Calculated properties

Within SevenNet-l3i5 (machine-learned potential), Fe<sub>5</sub>Ti (space group F-43m) (remark: without LO-TO splitting) is found to have a highest zone-center phonon of 390 cm⁻¹.
Ga<sub>2</sub>Hf<sub>2</sub>Nb (space group P4/mbm) was studied in r2SCAN, where its density of states within about 0.2 eV of the Fermi level equals 0.793 states/eV per atom, its shear modulus (Hill average) equals 90.63 GPa, its Young's modulus (Hill average) equals 224.7 GPa, its elastic constant C11 equals 265.0 GPa, its elastic constant C12 equals 86.05 GPa and its elastic constant C13 equals 98.96 GPa.
Within LDA, uranium monoarsenide (UAs) (space group Fm-3m) is found to have a magnetic moment of 0.91 μB per atom.
Within PBEsol, Hf4GaS8 (space group F-43m) is found to have a lowest optical phonon at the zone centre (negative if imaginary) of 71.03 cm⁻¹.
In<sub>2</sub>O<sub>4</sub>Sr<sub>3</sub>Te<sub>2</sub> (space group R-3m) (with the lattice vectors of Sr<sub>3</sub>Bi<sub>2</sub>O<sub>4</sub>Te<sub>2</sub>) was studied in HSE06+D3(BJ), where its calculated band gap equals 0.00 eV.
Within r2SCAN, Ca<sub>2</sub>Ga<sub>2</sub>O<sub>5</sub> (space group Ima2) (-2.4% strain applied along the [010] axis) is found to have an onset of strong absorption (10 per μm) of 4.905 eV, a reflectance at 589 nm of 10.07 %, a refractive index at 589 nm of 1.929, an extinction coefficient at 589 nm of 0.000, a refractive index at 193 nm of 2.353 and an extinction coefficient at 193 nm of 0.397.
Li3NpO4 (space group Fmmm) was studied in PBEsol, where its bulk modulus equals 95 GPa.
Within SevenNet-l3i5 (machine-learned potential), NbNi<sub>2</sub> (space group P6<sub>3</sub>/mmc) is found to have a volume of 13.0 Å³ per atom.
As<sub>2</sub>BaCaHg<sub>2</sub> (space group P-3m1) was studied in PBEsol, where its calculated band gap equals 0.00 eV.
Within r2SCAN, Pt<sub>2</sub>S<sub>8</sub>SnTi (space group C2/m) (-0.8% strain applied along the [001] axis) is found to have a hole mass (harmonic mean over directions) of 0.789 m_e, an energy relative to the unstrained cell of 0.383 meV/atom and a uniaxial stress, positive in tension of -0.635 GPa.
thortveitite-type indium pyrosilicate (+1.6% strain applied along the [001] axis) was studied in PBEsol (remark: doubtful), where its hole mass (harmonic mean over directions) equals 2.013 m_e.
Within r2SCAN, NTa<sub>3</sub>Zn (space group Cmcm) is found to have a longest distance from Zn to its first shell of neighbours of 2.730 Å.
Within PBEsol, BaCo2O3 (space group Cmmm) is found to have a density of states within about 0.2 eV of the Fermi level of 0.798 states/eV per atom, a spin polarisation near the Fermi level of -72.37 % and a largest spin moment on one atom of 1.174 μB.
Within PBEsol, BaFeLaO<sub>6</sub>Sn (space group Pc) (spin-paired calculation) is found to have an energy relative to the ferromagnetic start of 871.3 meV per Fe atom.
tellurium (Te) (space group P3<sub>1</sub>21) (+1.2% strain applied along the [0001] axis) was studied in HSE06, where its calculated smallest direct gap equals 0.890 eV, its energy relative to the unstrained cell equals 0.689 meV/atom and its uniaxial stress, positive in tension equals 0.482 GPa. Measurements on unstrained Te (trigonal, P3121) find a band gap of 0.32 eV (quoted from earlier literature).
chalcopyrite magnesium silicon diphosphide was studied in r2SCAN+SOC, where its formation energy equals -0.53 eV per atom.